DFT results

Task: estimate the GGA-PBEsol result for AlBNP (space group P3m1) (-1% uniaxial strain along [11-20]).
Answer: Poisson's ratio (Hill average) 0.229, longitudinal speed of sound in a polycrystal 10.44 km/s, transverse speed of sound in a polycrystal 6.186 km/s and elastic Debye temperature 907.7 K

Task: estimate the GGA-PBEsol result for pyrite iron disulfide (space group Pa-3).
Answer: Poisson's ratio (Hill average) 0.175, longitudinal speed of sound in a polycrystal 8.550 km/s, transverse speed of sound in a polycrystal 5.368 km/s and elastic Debye temperature 756.1 K
Measurements on it find a Poisson's ratio of 0.16 (pyrite, isotropic mean value for mineral), a longitudinal speed of sound of 7.87 km/s (from the elastic moduli and density), a transverse speed of sound of 5.18 km/s (pyrite, isotropic polycrystalline average) and a Debye temperature of 645 K (pyrite, calorimetric).

Q: What does GGA-PBEsol give for CsCl-type ruthenium aluminide?
A: The Poisson's ratio (Hill average) is 0.279, the longitudinal speed of sound in a polycrystal is 6.811 km/s, the transverse speed of sound in a polycrystal is 3.773 km/s and the elastic Debye temperature is 529.7 K.
As measured, it has a Poisson's ratio of 0.28 (polycrystal, experimental column of Table 8).

Task: estimate the GGA-PBEsol result for zinc-blende beryllium telluride (under uniaxial strain of +1% in the [111] direction).
Answer: Poisson's ratio (Hill average) 0.220, longitudinal speed of sound in a polycrystal 4.724 km/s, transverse speed of sound in a polycrystal 2.831 km/s and elastic Debye temperature 331.9 K